Computed values

Calculations on half-Heusler TiIrAs (space group F-43m) with DFT-r2SCAN yield a V/N of 17 Å³ per atom.
With DFT-HSE06, we obtain for hexagonal InYZr (space group P6<sub>3</sub>/mmc, no. 194) a density of states within about 0.2 eV of the Fermi energy of 1.070 states/eV per atom.
Calculations on BiInSe3 (space group R3m) (at 3 GPa) with r2SCAN+D3(BJ) yield a lattice parameter a of 3.991 Å, a lattice parameter c of 27.55 Å, a ρ of 7.348 g/cc, a mean nearest-neighbor separation of 2.756 Å and a mean distance between the indium site and the 6 closest atoms of 2.766 Å.
Calculations on tetragonal In<sub>2</sub>Ni<sub>3</sub>W (space group P4/mmm, no. 123) with DFT-PBEsol yield a bulk elastic modulus of 173 GPa.
Calculations on tetragonal Mo<sub>2</sub>V<sub>5</sub> (space group I4/mmm, no. 139) with DFT-HSE06 (remark: without LO-TO splitting) yield a maximum zone-center phonon frequency (no LO-TO splitting) of 318 cm-1.
Calculations on Gd3GaO (space group Pm-3m) (-3.6% uniaxial strain along [001]) with WC (remark: not the ground state) yield a density of states within about 0.2 eV of the Fermi energy of 0.967 states/eV per atom, a DOS spin polarization near E<sub>F</sub> of -47.16 % and a maximum local spin moment of 6.923 μ_B.
Calculations on tetragonal CrTi<sub>4</sub> (space group I4/m, no. 87) (+3% biaxial strain in the (001) plane) with BLYP yield a V/N of 17 Å³ per atom.
Calculations on monoclinic CdHgMg<sub>2</sub>Se<sub>5</sub>Zn (space group Cm, no. 8) with DFT-PBEsol yield a mean distance between the selenium site and the 4 closest atoms of 2.575 Å.
Calculations on RuSeF (space group P3m1) with rVV10 (remark: without LO-TO splitting) yield a maximum zone-center phonon frequency (no LO-TO splitting) of 332 cm-1.
With DFT-r2SCAN, we obtain for Ga3Al2BAs6 (space group P3m1) (-0.8% biaxial strain in the (0001) plane) a V/N of 21 Å³ per atom.
With DFT-PBEsol, we obtain for TaNbVN3 (space group Amm2) (remark: doubtful) a λ<sub>e</sub>-ph of 0.107 and a conduction-electron mean free path at 300 K of 18.20 nm.
With optPBE-vdW, we obtain for orthorhombic CsCuSe (space group Cmcm, no. 63) (+1.2% uniaxial strain along [100]) a lowest optical-branch frequency at the BZ center (negative for an imaginary mode) of 21.25 cm-1.
Calculations on tetragonal Ga<sub>2</sub>PdY<sub>3</sub> (space group P4/mmm, no. 123) with DFT-r2SCAN yield a ρ of 6.354 g/cc, a mean nearest-neighbor separation of 3.064 Å, a lattice parameter a of 3.546 Å, a lattice parameter c of 10.65 Å and a mean distance between the gallium site and the 14 closest atoms of 3.288 Å.
With DFT-HSE06, we obtain for rhombohedral As<sub>2</sub>Na<sub>4</sub>Zn (space group R-3m, no. 166) (-1.6% biaxial strain in the (0001) plane) a calculated bandgap energy of 1.2 eV.
Calculations on cubic titanium trialuminide (-0.5% uniaxial strain along [110]) with revTPSS yield a V/N of 15 Å³ per atom.
With DFT-r2SCAN, we obtain for rhombohedral As<sub>3</sub>Ga<sub>2</sub>In<sub>3</sub>P<sub>2</sub> (space group R3m, no. 160) a lattice parameter a of 4.136 Å, a lattice parameter c of 50.84 Å, a ρ of 5.098 g/cc and a mean nearest-neighbor separation of 2.488 Å.
Calculations on tetragonal AgCuGeHgSe<sub>4</sub> (space group I-4, no. 82) with BEEF-vdW yield an E<sub>form</sub> of -0.2 eV atom⁻¹.
With DFT-HSE06, we obtain for cubic AuHfMnRh (space group F-43m, no. 216) an E<sub>form</sub> of -0.6 eV atom⁻¹.
Calculations on Tl2HgSiSe4 (space group I-42m) (-1.5% biaxial strain in the (100) plane) with DFT-r2SCAN yield a calculated bandgap energy of 1.2 eV.
Calculations on YScAl2N4 (space group C2/m) (+4.5% biaxial strain in the (001) plane, other dimensions held) with DFT-r2SCAN (remark: doubtful: two programs disagree under PBEsol) yield a d<sub>max</sub> from Al to its first coordination shell of 2.337 Å.
Calculations on tetragonal Ta<sub>3</sub>W<sub>2</sub>Zr (space group P4/mmm, no. 123) (+1% uniaxial strain along [001]) with DFT-r2SCAN yield an avg. transverse strain ε<sub>T</sub> of -0.287 %.
Calculations on tetragonal BaNa<sub>2</sub>P<sub>2</sub>Sr (space group P-4m2, no. 115) with DFT-HSE06 (remark: without LO-TO splitting) yield a maximum zone-center phonon frequency (no LO-TO splitting) of 228 cm-1.
Calculations on orthorhombic C<sub>2</sub>Ge<sub>2</sub>Si<sub>3</sub>Sn (space group Pmm2, no. 25) with DFT-PBEsol yield a lattice parameter a of 3.132 Å, a unit cell dimension b of 3.798 Å, a lattice parameter c of 10.98 Å, a ρ of 4.731 g/cc and a mean nearest-neighbor separation of 2.063 Å.
Calculations on cubic AsSr<sub>4</sub> (space group Pm-3m, no. 221) with DFT-HSE06 yield a bulk elastic modulus of 21 GPa.
With MS-B86bl, we obtain for L12 Co<sub>3</sub>Ti (+1.2% biaxial strain in the (110) plane) (remark: doubtful) a V/N of 12 Å³ per atom. As measured, unstrained Co3Ti (Pm-3m) has a volume of 11.38 Å³/atom (diffraction).
Calculations on orthorhombic CNNb<sub>3</sub>Ta (space group Imm2, no. 44) with DFT-r2SCAN yield an E<sub>form</sub> of -0.7 eV atom⁻¹.
With DFT-PBEsol, we obtain for trigonal Al<sub>3</sub>As<sub>2</sub>BN<sub>2</sub> (space group P3m1, no. 156) a density of states within about 0.2 eV of the Fermi energy of 0.155 states/eV per atom, a VRH shear modulus G of 60.27 GPa, a VRH Young's modulus of 155.1 GPa, a single-crystal elastic constant C11 of 207.6 GPa, a single-crystal elastic constant C12 of 59.85 GPa and a single-crystal elastic constant C13 of 77.31 GPa.
Calculations on tetragonal BiMoSb (space group I4/mmm, no. 139) (at 1 GPa) with HSE06+D3(BJ) yield a V/N of 23 Å³ per atom.
Calculations on rhombohedral CsF<sub>6</sub>Fe (space group R-3m, no. 166) with PBEsol+U yield a CBM effective mass of 2.57 m₀.
With DFT-PBEsol, we obtain for rhombohedral As<sub>5</sub>B<sub>2</sub>Ga<sub>2</sub>In (space group R3m, no. 160) (at 3 GPa) (remark: without LO-TO splitting) a maximum zone-center phonon frequency (no LO-TO splitting) of 646 cm-1.
Calculations on infinite-layer CuO<sub>2</sub>Sr (space group P4/mmm, no. 123) with MS-PBEl yield a density of states within about 0.2 eV of the Fermi energy of 0.176 states/eV per atom and an average v<sub>F</sub> of 6.919 10⁵ m/s.
Calculations on tetragonal CMgTiZr<sub>2</sub> (space group P4/mmm, no. 123) with PET-OMAD-S (machine-learned potential) yield a single-crystal elastic constant C44 of 71.93 GPa, a Poisson's ratio (Voigt–Reuss–Hill average) of 0.233, a longitudinal wave speed c<sub>L</sub> in a polycrystal of 6.594 km s⁻¹, a transverse sound velocity v<sub>t</sub> of the polycrystalline aggregate of 3.892 km s⁻¹ and a Debye temperature from elastic wave velocities of 494.5 K.